SCAN predicts that MgAl2 (Fd-3m) (-0.75% biaxial strain in the (001) plane) has a volume of 18.4 Å³/atom.
PET-OMAD-S (machine-learned potential) gives Fe2Si3 (P-4c2) a volume of 11.7 Å³/atom.
PBE+D3(BJ) predicts that RbK5Br6 (C2/m) has a volume of 36.2 Å³/atom.
vdW-DF gives Co2Pd3Si10 (I4/mmm) a volume of 15.8 Å³/atom.
PBE+D3(BJ) predicts that SbAlSe2Te (R3m) has a volume of 25.3 Å³/atom.
DFT (LDA) predicts that Zr3Ti3In2C2 (Pmmm) has a volume of 16.3 Å³/atom.
DFT-PBEsol gives Rb2Au2I5Cl (Cm) (-3% (100) biaxial strain) a volume of 35.7 Å³/atom.
DFT-PBE predicts that ordered Si0.5Ge2.5P4 (Pm) (under an applied pressure of 2 GPa) has a volume of 22.5 Å³/atom.
MACE-MPA-0 (machine-learned potential) gives Ti6CN5 (P2/m) (+3% uniaxial strain along [010]) a volume of 9.8 Å³/atom.
MACE-MPA-0 (machine-learned potential) predicts that Y2HfGeO7 (Cm) has a volume of 12.9 Å³/atom.
non-SCC DFTB (tight binding) gives SiO2 (silica) (Pna2_1) (uniaxial strain ε = -3% along [001]) a volume of 13.6 Å³/atom. As measured, unstrained SiO2 (P3221) has a volume of 12.55 Å³/atom (diffraction).
DFT-PBE gives CdHgZn2S4 (P3m1) (-2% biaxial strain in the (0001) plane) a volume of 22.6 Å³/atom.
DFT-PBEsol predicts that CoPt3Al6 (P3m1) (+0.8% (0001) biaxial strain) has a volume of 15.4 Å³/atom.
DFT-PBEsol predicts that AuCo2Sn (P-6m2) (spin-restricted) has a volume of 15.9 Å³/atom.
BLYP predicts that ordered SnS1.75Se0.25 (R3m) has a volume of 27.4 Å³/atom.
DFT-r2SCAN gives ZrTaTi2Si4 (Pmmm) a volume of 15.7 Å³/atom.
WC predicts that ScAlP2 (P3m1) has a volume of 23.0 Å³/atom.
DFT-PBEsol predicts that TaNbSb2O10 (Pm) (-0.75% biaxial strain in the (100) plane) has a volume of 13.6 Å³/atom.
DFT-PBEsol predicts that ordered Ta0.5Nb0.5Al3 (P4/mmm) (-1% (001) biaxial strain) has a volume of 15.4 Å³/atom.
DFT-PBE gives Pb2MgSeTe2 (I4mm) a volume of 30.8 Å³/atom.
rev-vdW-DF2 predicts that Ge2Sb4Se3Te5 (R3m) has a volume of 29.1 Å³/atom.
DFT-PBEsol gives SnGeSi2O8 (P2/m) (+1.5% (001) biaxial strain) a volume of 9.4 Å³/atom.
MACE-MPA-0 (machine-learned potential) gives MnS2 (manganese disulfide) (Fd-3m) (uniaxial strain ε = +1.5% along [111]) a volume of 18.9 Å³/atom. Experimentally, unstrained MnS2 (Pa-3) has a volume of 18.76 Å³/atom (diffraction).
PET-OMat-S (machine-learned potential) predicts that Hf2ZrTiO8 (Cm) (at 2 GPa) has a volume of 13.5 Å³/atom.